First-principles data

compound, space group, case, measured, functional, remark, result
interstitial H in amorphous In-Ga-Zn oxide (In:Ga:Zn = 1:3:6), -, "charge -1, with H bonded to Ga at 1.59 Å, and 2.54 Å from the nearest O", -, DFT-r2SCAN, a learned potential made the glass; this method's wavenumbers just missed their lab check, frequency of the highest harmonic H mode 1806 cm-1; Bader charge on H -0.46 e
gas-phase electron-impact dissociative ionization e + Pt(CO)₂(OH₂) → Pt(CO)(OH₂)⁺ + CO + 2e, -, -, -, ωB97M-V//ωB97X-D3(BJ), not checked against measurements, thermodynamic threshold energy at 0 K 8.69 eV
Si dangling bond (backed by three O) with added OH near the interface of SiO2 on the polar faces of 4H-SiC, -, 4.6 Å into a-SiO₂ from interface 1 (a-SiO₂ on Si-face (0001) 4H-SiC), -, HISS, one site in one model; shallow levels aren't counted; a lower structure may be missing, charge state of lowest formation energy for EF from Ev to Ec of 4H-SiC 0.00 e
the reaction Mo(CH2CHCH2)Cp(CO)2* → Mo(CH2CHCH2)Cp(CO)* + CO* on Mo(110), -, -, -, rev-vdW-DF2, it probably has a faster way to split, "dTS(Mo-C), breaking bond 2.74 Å; transition-state imaginary-mode wavenumber with immobile slab atoms, sign dropped 63 cm-1; q_Bader(ads) at the TS -2.68 e; ZPVE correction to the forward barrier height -0.01 eV"
added aluminum atom in amorphous SiO₂ of normal density made by bond switching, -, "q = +1, EF = Eg/2 above the VBM, average of the lowest-energy sites of all cells", -, DFT-r2SCAN, not checked against measurements; the glass is a bond-switching model, dissolution energy relative to bulk Al 1.09 eV; solution energy with a gas-phase Al atom as reference -2.49 eV
gas-phase reaction CH3C(CH2)CCH → CH2C(CH2)CCH + H, -, -, -, r2SCAN+rVV10//PBE0-D3(BJ), not checked against measurements, "heat of reaction, ΔH, at 298 K 348.5 kJ mol⁻¹"
non-crystalline In–Ga–Zn oxide with [In]:[Ga]:[Zn] = 1:3:2, -, "Ga atom (bonded to 4 O; 3.82 Å from the defect) at an O vacancy (charge +2; the missing O was bonded to 1 In, 1 Ga and 1 Zn; nearest metals In at 2.2 Å, Ga at 2.5 Å, Zn at 2.7 Å, Zn at 3.0 Å and Ga at 3.8 Å)", -, LAK on r2SCAN geometries, such values missed their lab check; a learned potential made the glass; includes a lasting rearrangement of the glass, ⁷¹Ga quadrupole coupling C_Q (eQV_zz/h) 22.6 MHz
sapphire (Al₂O₃), -, "interstitial H neighboring substitutional Y on the Al site (Hᵢ–Y_Al), charge +1, C1 symmetry, local vibrational mode: the 3rd highest of 3, a bend or wag of H across its bond to O", -, PBEsol at r2SCAN's lattice, "its lab check passed, but had no case like this; may lie within the host's longitudinal optical band", harmonic frequency 919 cm-1
InGaZnO₄ in the amorphous state, -, "In atom (with a share of the trapped electrons; neighbours O at 2.13, 2.19, 2.38 and 2.61 Å; nearest metal Zn at 2.94 Å; 2.87 Å from the defect) at interstitial H (charge -1; as a hydroxyl; nearest metals Ga at 2.4 Å, Ga at 2.6 Å, Zn at 2.9 Å, In at 2.9 Å and Zn at 3.0 Å)", -, DFT-r2SCAN, "a learned potential made the glass; it may ionize in a larger cell; metals trap two of the electrons, and in HSE06 such forms are almost never as stable as charge +1; includes a lasting rearrangement of the glass", additional s electron count in the atom's sphere compared with its defect-free value 0.22
amorphous SiO₂ with 4.1 OH/nm², -, "Mo(CO)6 adsorbed on a full inhibitor layer of butylphosphonic acid (bound by BuPO3H2 + OH* → PC4H10O3* + H2O; 3.4 per nm²), surface cell area 1.45 nm², p = 10 Pa", -, transition-state theory on r2SCAN+rVV10, not checked against measurements; one patch of a glass that a learned potential made; the slab has a lower form; with estimated vibrations, "log10 θeq of the intact molecule at 250 °C, neglecting reactions -6.5"
non-crystalline In–Ga–Zn oxide with [In]:[Ga]:[Zn] = 5:1:6, -, "O atom (bonded to 4 Zn; 3.57 Å from the defect) at interstitial H (charge -1; as a hydroxyl; nearest metals Zn at 2.4 Å, In at 2.6 Å, In at 2.8 Å, In at 2.9 Å and In at 3.1 Å)", -, DFT-r2SCAN, "such values missed their lab check; a learned potential made the glass; metals trap two of the electrons, and in HSE06 such forms are almost never as stable as charge +1; includes a lasting rearrangement of the glass", nuclear quadrupole coupling constant C_Q of ¹⁷O 1.54 MHz; EFG asymmetry parameter η 0.84
bilayer of WSSe (Se-W-S from the bottom) on WSSe (S-W-Se from the bottom) sliding from AbA BaB to AbA CbC stacking, -, "sites labeled bottom to top, uppercase for anions and lowercase for cations", -, rev-vdW-DF2, not checked against measurements; sensitive to the choice of valence shells, areal interlayer binding energy with AbA BaB stacking order 23.19 meV Å⁻²; energy barrier for sliding out of AbA BaB stacking 32.37 meV per unit cell; interlayer slip barrier per unit area from the AbA BaB-stacked structure 3.575 meV Å⁻²; sliding barrier height (initial stacking AbA CbC) 1.57 meV per unit cell; maximum interlayer shear stress for sliding out of AbA BaB stacking 704 MPa
2H-stacked WS₂ (P63/mmc) in which arsenic substitutes for 2.08% of the sulfur atoms (impurity density 7.7×10²⁰ cm⁻³), -, "layered bulk crystal, periodic neutral dopants, pristine r2SCAN+rVV10 cell, no SOC", -, TASK on r2SCAN+rVV10 geometries, not checked against measurements, number of delocalised holes introduced per dopant 1
non-crystalline In–Ga–Zn oxide with [In]:[Ga]:[Zn] = 5:1:3, -, "8 Ga atoms, melt-quench model no. 1, without defects", -, r2SCAN with semicore states, such values missed their lab check; a learned potential made the glass, ⁷¹Ga C_Q magnitude averaged over all sites 18.2 MHz
4H-SiC, -, "interstitial H neighboring Si on the C site (Hᵢ–Si_C), 4H polytype, charge 0, spin 1/2, on the hexagonal site of C, about Cs symmetry, nucleus: C with 4 Si at 1.87 to 1.90 Å, 4.78 Å from the atom with the most spin", -, PBEsol on HSE06 geometries, this charge is never the stable one, isotropic ¹³C hyperfine coupling constant 16.4 MHz; anisotropic ¹³C HFC A_aniso (A∥ = A_iso + 2A_aniso) 2.97 MHz; N↑ − N↓ in the atom's Voronoi cell 0.033 electrons
Ti₂N, P4₂/mnm, -, formation enthalpy -1.373 eV/atom (handbook value quoted as experimental), DFT-r2SCAN, -, ΔEf -1.5 eV atom⁻¹
CH₃N(CH₂)NH₂* + O* → CH₃N(CH)NH₂* + OH* on Ru(0001), -, -, -, r2SCAN+rVV10//rev-vdW-DF2, not checked against measurements, reaction energy for separately adsorbed reactants and products 0.62 eV
diamond-cubic Ge, Fd-3m, "substitutional Au impurity (AuGe), net magnetization 1 μB (q = 0), 0 μB (q = -1)", -, DFT-r2SCAN, the spin is unsure; depends on the cell's size; such values missed their lab check, emission bandwidth at 0 K for electron capture by a center of charge 0 0.05 eV; free-to-bound emission linewidth at 0 K (hole capture in charge state -1) 0.04 eV
diamond cubic Si, -, "interstitial F neighboring a substitutional Pt impurity (Fᵢ–Pt_Si), charge 0, spin 1/2, about Cs symmetry, nucleus: Si with 1 F at 1.85 Å, 1 Pt at 2.25 Å and 2 Si at 2.34 Å, 2.25 Å from the atom with the most spin", -, r2SCAN on HSE06 geometries, sensitive to the k-mesh, N↑ − N↓ in the atom's Voronoi cell 0.018 electrons
Ga₂O₃ in the amorphous state, -, "O atom (neighbours Ga at 1.86 Å (which has 4 O), Ga at 1.87 Å (3 O), Ga at 1.91 Å (4 O); 3.36 Å from the defect) at an O vacancy holding one H (charge 0; as H on metal; the missing O was bonded to 3 Ga; nearest metals Ga at 1.7 Å, Ga at 2.0 Å, Ga at 2.2 Å, Ga at 3.0 Å and Ga at 3.4 Å)", -, HSE06 on r2SCAN geometries, not checked against measurements; a learned potential made the glass; this form is never the stable one in HSE06, ¹⁷O a_iso -70.4 MHz; ¹⁷O hyperfine coupling Axx (smallest-magnitude principal value) -57.9 MHz; oxygen-17 principal hyperfine parameter A of intermediate magnitude -58.4 MHz; principal ¹⁷O hyperfine coupling constant of largest magnitude -94.8 MHz
m-HfO₂ (P21/c), -, "-1% biaxial strain relative to the polar phase's (101) plane, lowest-energy orientation for this phase", -, r2SCAN+rVV10, not checked against measurements; the monoclinic phase is strongly distorted; functionals disagree widely, "εr^S (static, mean) 48.2; static permittivity normal to the film (at fixed strain, with its long axis at about 45° to the film's normal, its twofold axis in the film's plane and the normal within its acute angle) 31.0; lowest principal clamped static permittivity ε^S 15.7; intermediate principal static dielectric constant (strain-clamped) 26.2; largest principal static dielectric constant at fixed strain 102.8"
benzaldehyde adsorbed on bare α-MoO3(010), -, "coverage 0.77 per nm², intact", -, r2SCAN+rVV10, -, "adsorption energy, defined as E(adsorbate/surface) − E(surface) − E(free adsorbate) -0.53 eV"
bare (001) surface of C54-TiSi₂, -, "Mo atom (in ClMoO2; bonded to 2 O and Cl, and to 2 Si and Ti of the surface) of reacted MoO2Cl2 (split into ClMoO2 (on Si and Ti) and Cl (on Ti)), adsorbate coverage of 0.64 per nm²", -, RPBE ΔSCF on r2SCAN+rVV10 geometries, "not checked against measurements; the thin slab distorts; the surface is metastable, as it has a lower form; other products may be lower; less sure for a transition metal in a compound", ΔBE(Mo 3d5/2) vs. Mo bonded to 2 O and 2 Cl in MoO₂Cl₂(g) after adding Φ of the adsorbate-free surface -6.98 eV
clean W(110) surface, -, "reaction Ti(NMe2)4 → Ti(NMe2)3* + NMe2* (Ti(NMe2)4 = tetrakis(dimethylamido)titanium), 1.13 nm² supercell", -, optB88-vdW//r2SCAN+rVV10, r2SCAN+rVV10 missed its lab check on barriers, "ETS − EIS, with the adsorbed state as initial state (IS) 0.53 eV; apparent activation energy relative to the separated reactants -2.71 eV"
gaseous Si(OMe)3⁻, -, "singlet, anion of: trimethoxosilicon", -, ωB97X-D3(BJ), -, Hirshfeld partial charge on silicon 0.01 e; lowest Hirshfeld charge on a single methoxo ligand -0.34 e; highest Hirshfeld charge on a methoxy ligand -0.33 e
Ir, Fm-3m, "slip by 1/6[11-2] on (111), under 2% tensile biaxial strain in the plane", -, PBEsol on r2SCAN geometries, not checked against measurements, "γ_usf with in-plane atomic positions held fixed and relaxation along the plane normal 720 mJ/m²; γ-surface energy at the full slip vector, atoms relaxed only perpendicular to the slip plane 335 mJ/m²"
reaction Cu(hfac)* + O* → Cu(CF3C(O)CC(CF3)O)* + OH* on Cu(111), -, hfac: hexafluoroacetylacetonate, -, r2SCAN+rVV10//rev-vdW-DF2, the same calculation in rev-vdW-DF2 missed its lab check, Ea relative to separately adsorbed reactants 1.59 eV
non-crystalline In–Ga–Zn oxide with [In]:[Ga]:[Zn] = 1:2:1, -, "Zn atom (neighbours O at 1.89, 1.99 and 2.01 Å; nearest metal Ga at 2.91 Å; 1.77 Å from the defect) at an O vacancy (charge +1; the missing O was bonded to 2 Ga and 1 Zn; nearest metals Zn at 1.8 Å, Ga at 1.9 Å, Ga at 2.3 Å, Ga at 2.9 Å and Ga at 3.6 Å)", -, LAK on r2SCAN geometries, not checked against measurements; a learned potential made the glass; the isotropic part lacks core polarization; this form is never the stable one in HSE06, contact hyperfine coupling to the Zn-67 nucleus 105 MHz; ⁶⁷Zn hyperfine coupling Axx (smallest-magnitude principal value) 94.0 MHz; principal ⁶⁷Zn HFCC (middle in magnitude) 99.0 MHz; ⁶⁷Zn hyperfine tensor eigenvalue of greatest magnitude 123 MHz
"α-AlF₃(01-12), five-coordinated site", -, "reaction Al* + F* + SiH4(g) → AlH* + SiH3F(g) at a top Al atom (originally bonded to 5 F), 1.92 nm² surface cell", -, RPBE//r2SCAN+rVV10, not checked against measurements; a state may be metastable, ΔE_uptake of the ligand 0.87 eV
wurtzite ZnO with 8.33% Ca on the cation sublattice, -, "stress-free, Zn₄₄Ca₄O₄₈ SQS supercell, one configuration, monodomain", -, DFT-PBEsol, not checked against measurements, C11 191 GPa; C12 119 GPa; C13 107 GPa; C33 184 GPa; C44 35 GPa
GaSb-I, -, "substitutional B on the Ga site (BGa), charge state 0, 1×10²⁰ defects per cm³", -, HSE06 (partly with r2SCAN force constants) + T-matrix and Boltzmann transport, the same calculation in r2SCAN missed its lab check, mean phonon-defect scattering rate τ⁻¹ at 0.5 THz from the mass perturbation VM alone 0.011 ns⁻¹; mean phonon-defect scattering rate τ⁻¹ at 1 THz from the mass perturbation VM alone 0.22 ns⁻¹; mean phonon-defect scattering rate τ⁻¹ at 1.5 THz from the mass perturbation VM alone 2.4 ns⁻¹; mean phonon-defect scattering rate τ⁻¹ at 2 THz from the mass perturbation VM alone 14 ns⁻¹; mean phonon-defect scattering rate τ⁻¹ at 3 THz from the mass perturbation VM alone 17 ns⁻¹
sinoite (Si₂N₂O), -, "substitutional Ti on the Si site (TiSi), charge -1, spin 1/2, about C1 symmetry, nucleus: O with 1 Si at 1.59 Å and 1 Ti at 1.84 Å, 1.84 Å from the atom with the most spin", -, r2SCAN on HSE06 geometries, in a test radical the isotropic part was over 25% off the all-electron value, isotropic part of the ¹⁷O hyperfine tensor 5.23 MHz; ¹⁷O anisotropic hfi parameter (A∥ − a)/2 1.43 MHz